First-principles data

Crystal & Space group & System & Functional & Remark & Result & measured \\
\hline
LaAgMo$_{2}$O$_{8}$ & I$\bar{4}$ & W substituting for Mo (site 1 of 2), doped with 10% tungsten & hybrid DFT (HSE06) & - & cell length a 5.394 angstrom; c 11.69 angstrom; doped-site bond distance d$_{avg}$, averaged over the 4 nearest neighbours 1.778 angstrom; per-atom volume change ΔV/V$_{0}$ 0.093 % & - \\
Pd$_{3}$AuSb$_{8}$ & R$\bar{3}$ & Bi substituting for Sb (next to 1 Au, 2 Pd and 1 Sb), substitution level 1/16 & DFT (r2SCAN) & - & ΔE$_{sub}$ 0.27 eV & - \\
Ba$_{3}$Ge$_{4}$ & Immm & - & PET-MAD-S 1.6 (machine-learned potential) & - & V/N 30.7 Å³ per atom & Ba3Ge4 (Cmmm): volume 31.12 Å³/atom (diffraction) \\
RbNa$_{2}$Bi & Fm$\bar{3}$m & (110) slab, 11.3 Å thin film & hybrid DFT (HSE06) & - & VBM depth below vacuum 2.84 eV & - \\
Ca$_{3}$Au$_{8}$Sn$_{3}$ & P$\bar{1}$ & neutral Au antisite on the Sn site (8-fold site), 28-atom host supercell & DFT (r2SCAN) & - & D(E) averaged from about 0.4 eV below to about 0.4 eV above E$_{F}$ 0.361 states/eV per atom & - \\
Ba$_{2}$RuO$_{2}$Se$_{2}$ & C2/m & - & HSE12s & - & highest spin moment of any atom 1.398 μB & - \\
SrTiPd$_{6}$ & P4/mmm & neutral Pd vacancy defect (next to 8 Pd and 4 Sr), 32-atom cell, μ$_{i}$ = μ$_{i}$(pure element) & hybrid DFT (HSE06) & doubtful: it includes the strain energy of another functional's geometry & formation energy 0.77 eV & - \\
YFeSi & P4/nmm & - & DFT (r2SCAN) & - & D(E) averaged from about 0.2 eV below to about 0.2 eV above E$_{F}$ 0.761 states/eV per atom & - \\
TiPd & P4/mmm & (110) slab, 3.9 Å thin film & hybrid DFT (HSE06) & - & computed band gap 0.00 eV & - \\
MgAg2Sn & P4/mmm & Pb substituting for Sn, 1 in 8 & DFT (PBEsol) & - & ΔE$_{sub}$ 0.44 eV & - \\
FeSeS & P21/c & P substituting for S, 1 in 8 & r2SCAN+rVV10 & doubtful: it includes the strain energy of another functional's geometry & ΔE$_{sub}$ 0.54 eV & - \\
PbO$_{2}$ & Pnma & Y substituting for Pb, substitution level 1/8 & PET-MAD-S 1.6 (machine-learned potential) & - & ΔE$_{sub}$ -6.06 eV & - \\
U2N2Te & I4/mmm & (101) surface, 7.3 Å film & DFT (LDA) & - & D(E) averaged from about 0.2 eV below to about 0.2 eV above E$_{F}$ 2.074 states/eV per atom; degree of spin polarisation around E$_{F}$ 96.68 %; highest spin moment of any atom 1.517 μB & - \\
Mo$_{3}$Al$_{8}$ & C2/m & Fe substituting for Mo (12-fold site), substitution level 1/9 & r2SCAN+rVV10 & - & D(E) averaged from about 0.4 eV below to about 0.4 eV above E$_{F}$ 0.187 states/eV per atom; degree of spin polarisation around E$_{F}$ 7.67 %; net spin magnetisation per cell 1.987 μB; highest spin moment of any atom 2.213 μB & - \\
RhPd$_{8}$ & I4/mmm & (110) slab, 11.6 Å thin film & DFT (r2SCAN) & - & D(E) averaged from about 0.2 eV below to about 0.2 eV above E$_{F}$ 2.083 states/eV per atom & - \\
InTeS & P2$_{1}$/c & (010) slab, 10.4 Å thin film & hybrid DFT (HSE06) & - & VBM depth below vacuum 5.85 eV & - \\